Q: What does MACE-MPA-0 (machine-learned potential) give for Mg₂CdO₃ (P3m1)?
A: The lowest zone-centre optic mode frequency (negative when imaginary) is 67.37 1/cm.

Q: What does r2SCAN+D3(BJ)-ATM give for Sb₂O₂S (Pnnm)?
A: The E_form is -1.0 eV atom⁻¹.

Q: What does r2SCAN give for CuRhMg₄ (I422) (applied [110]–[001] shear of +6.75%) (remark: without LO-TO splitting)?
A: The highest optical phonon frequency at Γ is 305 1/cm.

Task: estimate the r2SCAN result for tetragonal YOF.
Answer: E_form -4.2 eV atom⁻¹
Experiment gives YOF (R-3m) a formation enthalpy of -1235 kJ/mol (powder, 298 K, oxide melt drop solution calorimetry).

Task: estimate the r2SCAN result for Y6BiO12 (R-3) (-1.5% biaxial strain in the (11-20) plane).
Answer: lowest zone-centre optic mode frequency (negative when imaginary) 123.7 1/cm

Task: estimate the HISS result for ordered AgTe₀.₅S₁.₅ (Cc).
Answer: computed band gap 2.1 eV

Q: What does PBEsol give for Pb2AlNbO6 (Pmm2)?
A: The shear sound speed (polycrystalline) is 3.193 km/s and the Debye characteristic temperature from elastic data is 459.5 K.

Q: What does PBEsol give for Ga₂Ag₃Ca (Cmmm)?
A: The lowest zone-centre optic mode frequency (negative when imaginary) is 48.08 1/cm.

Task: estimate the r2SCAN+SOC result for MoNb₃ (Fm-3m).
Answer: DOS within ~0.2 eV of EF 1.073 states/eV per atom and average band velocity magnitude at EF 5.839 10⁵ m/s

Q: What does HISS give for SnPb₂SSe₂ (Imm2)?
A: The computed band gap is 0.5 eV.

Task: estimate the HSE06 result for AuZr (P4/nmm).
Answer: DOS within ~0.4 eV of EF 0.431 states/eV per atom

Q: What does rev-vdW-DF2 give for HfSe₂ (R-3m) (remark: without LO-TO splitting)?
A: The highest optical phonon frequency at Γ is 214 1/cm.

Q: What does PET-OMat-S (machine-learned potential) give for Mg4Zn2S4TeSe (Cm) (+1.5% shear strain between [001] and [010])?
A: The lowest zone-centre optic mode frequency (negative when imaginary) is 60.00 1/cm.

Q: What does PET-OMat-S (machine-learned potential) give for In₂SSe₂ (I4₁md)?
A: The atomic volume is 35 A^3/atom.

Q: What does PBEsol give for InAgNi₄ (Cmmm)?
A: The E_form is 0.0 eV atom⁻¹.

Task: estimate the r2SCAN result for KPS₃ (Immm).
Answer: mass density 2.081 g/cm³, mean nearest-neighbor separation 2.300 Å, lattice constant a 6.912 Å, b lattice parameter 8.365 Å, unit-cell parameter c 9.177 Å and mean nearest-neighbour (NN) distance of potassium for a coordination number of 13 3.622 Å

Q: What does MS-PBEl give for Al₄PdNiRu₄ (Amm2) (-1.5% uniaxial strain parallel to [001])?
A: The DOS within ~0.2 eV of EF is 0.994 states/eV per atom.

Task: estimate the SevenNet-l3i5 (machine-learned potential) result for CoW₂Ta₃ (P4/mmm) (in the Ta₃W₂Mo lattice) (remark: without LO-TO splitting).
Answer: highest optical phonon frequency at Γ 155 1/cm

Task: estimate the rev-vdW-DF2 result for GaAlSb₂O₈ (P2) (remark: doubtful: it includes the strain energy of another functional's geometry).
Answer: ΔE_mix vs. P2/c AlSbO₄ and P2/c GaSbO₄ 3.462 meV per atom

Q: What does PBEsol+U give for ordered ZnS₀.₂₅Te₀.₇₅ (P3m1)?
A: The mh* (harmonic average over directions) is 0.263 m_e.

Q: What does rVV10 give for NbV₃C₂N₂ (Pmm2)?
A: The DOS within ~0.2 eV of EF is 0.669 states/eV per atom, the degree of spin polarisation around EF is 7.96 % and the maximum atom-resolved spin moment is 0.259 Bohr magnetons.

Task: estimate the PBEsol result for antiperovskite MgCo₃C.
Answer: atomic volume 10 A^3/atom

Task: estimate the r2SCAN result for GaAl₆P₄As₃ (R3m).
Answer: E_form -0.7 eV atom⁻¹

Q: What does PBEsol give for NiTiSi (F-43m) (remark: doubtful)?
A: The direction-averaged optical dielectric constant is 21.31 and the long-wavelength refractive index n∞ averaged over polarisation directions is 4.617.